DFT results

PBEsol gives Au2BZr4 in Fd-3m a formation energy of -0.52 eV/atom.

r2SCAN+rVV10 predicts that CdMg2Te3 in P3m1 has a formation energy of -0.86 eV/atom.

r2SCAN gives B4Co6CuNi in Pm a formation energy of -0.13 eV/atom.

r2SCAN+rVV10 gives B4F34GeMg3Sb4 in R-3 a formation energy of -3.00 eV/atom.

r2SCAN predicts that tin(II) selenide in P213 has a formation energy of -0.41 eV/atom. In the lab, SnSe (Pnma) shows a formation enthalpy of -88.7 kJ/mol (298.15 K).

r2SCAN predicts that MoNb2Se6V in P6322 has a formation energy of -0.97 eV/atom.

r2SCAN+U gives GeO6V2 in P-1 a formation energy of -2.22 eV/atom.

r2SCAN gives HfPRu in Pnma a formation energy of -1.17 eV/atom.

HSE06 predicts that CaO4Ta2 in Pbcn has a formation energy of -2.74 eV/atom.

r2SCAN gives Al17P6 in P-4m2 a formation energy of -0.31 eV/atom.

r2SCAN gives Ga5SiSr in P4/mmm a formation energy of 0.02 eV/atom.

HSE06 predicts that CuGaGeSiAs2P2 in P1 has a formation energy of -0.24 eV/atom.

r2SCAN+U gives F3HMn2 in C2/m a formation energy of -2.17 eV/atom.

r2SCAN+D4 gives C4H4BBr in P21212 a formation energy of 0.10 eV/atom.

r2SCAN gives Be5Cu5Zn2 in P4mm a formation energy of -0.08 eV/atom.

rev-vdW-DF2 predicts that bismuth tellurium iodide in Pmmn has a formation energy of -0.28 eV/atom. As measured, BiTeI (P3m1) has a formation enthalpy of -82.58 kJ/mol, or -0.2853 eV/atom (298 K, EMF data of Aliev and Babanly 2008).